| formula | symmetry | case | observed | theory | remark | result |
|---|---|---|---|---|---|---|
| trigonal AlGa3Sc2N6 | P3m1 | - | - | PBEsol | - | lattice constant a 3.045 Å; c-axis lattice parameter 14.70 Å; density 5.768 g cm⁻³; average distance from each atom to its closest neighbor 2.124 Å |
| monoclinic GeSi11 | Cm | ε_biax = -1.6% in the (001) plane | - | r2SCAN | - | lattice constant a 14.11 Å; lattice parameter b 3.783 Å; c-axis lattice parameter 9.281 Å; density 2.659 g cm⁻³; average distance from each atom to its closest neighbor 2.334 Å; shortest Si–neighbor distance in the first coordination shell 2.327 Å |
| rhombohedral PbBaF2Cl2 | R-3m | - | - | SevenNet-0 (machine-learned potential) | - | ΔHf -2.34 eV per atom |
| α-sodium tetrahydridoborate | F-43m | - | - | PBE | - | ΔE relative to P42/nmc 13.52 meV/atom |
| orthorhombic HGaO2 | Pnnm | - | HGaO2 (Pnma): formation enthalpy = -705.1 kJ/mol (powder, from solubility measurements and heat-capacity entropy) | r2SCAN | doubtful: it includes the strain energy of another functional's geometry | ΔHf -1.71 eV per atom |
| NbNiSi | F-43m | - | - | PBE | - | cell volume per atom 15.2 Å^3/atom |
| monoclinic GeSi2 | C2/m | - | - | GFN1-xTB (tight binding) | - | cell volume per atom 22.7 Å^3/atom |
| orthorhombic ditantalum pentoxide | Pmmn | - | Ta2O5 (phase not stated): formation enthalpy = -489 kcal/mol (298 K) | LDA | - | ΔHf -3.26 eV per atom |
| orthorhombic RhRu5 | Pmm2 | +4.5% strain applied along the [100] axis | - | PET-OMAD-S (machine-learned potential) | - | strain-induced change in total energy 35.05 meV/atom; uniaxial stress (tension positive) 17.61 GPa |
| monoclinic InCuCl4 | C2/m | - | - | PBE+D3(BJ) | - | cell volume per atom 23.0 Å^3/atom |
| orthorhombic GaCuCl4 | Cmmm | under 8 GPa pressure | - | PBEsol | - | maximum first-shell Cu–neighbour separation r_max 2.331 Å; volumetric change -13.05 % |
| trigonal ZnPbNCl | P3m1 | ε_biax = +3% in the (0001) plane | - | rev-vdW-DF2 | - | cell volume per atom 23.8 Å^3/atom |